Calculated properties

LAK run on GaF3 (R-3c) finished: lattice parameter a = 4.926 angstrom, unit-cell parameter c = 13.198 angstrom [expt.: a = 5, c = 12.97 Å (VF3 type)]
GGA-PBE run on ThO2 (No. 225) finished: aggregate shear modulus = 87.4 GPa, orientation-averaged Young's modulus = 227 GPa, effective isotropic Poisson ratio = 0.298, elastic stiffness c11 = 351 GPa, elastic stiffness c12 = 106 GPa, elastic stiffness c13 = 106 GPa [expt.: shear modulus 94.2 GPa (thorianite, fluorite type), Young's modulus 240 GPa (typical, dense ceramic), Poisson's ratio 0.28 (303 K, density 9700 kg/m3), C11 367 GPa (cubic, single crystal, 298 K), C12 106 GPa (fluorite, single crystal, 300 K, ultrasonic pulse-echo)]
r2SCAN0 run on ErCl3 (No. 12) (remark: 4f levels left out) finished: calculated direct band gap = 7.52 eV
HSE06+D3 run on 1:2 ordered perovskite Ba3MgTa2O9 finished: calculated direct band gap = 5.11 eV
revPBE+D3 run on monoclinic Al2Mo3O12 (remark: D3 may have made this false; of the electrons alone, at long wavelengths) finished: refractive index n = 1.81, birefringence = 0.0243
BEEF-vdW run on alpha-Na3AlF6 finished: calculated direct band gap = 6.94 eV
PBE0 run on CoSn-type RhPb finished: lattice parameter a = 5.673 angstrom, unit-cell parameter c = 4.447 angstrom [expt.: a = 5.678, c = 4.428 Å (diffraction)]
PBE0 run on double perovskite Cs2NaBiCl6 finished: volume per atom = 33.0 Å³ per atom [expt.: volume 31.87 Å³/atom (298 K, diffraction)]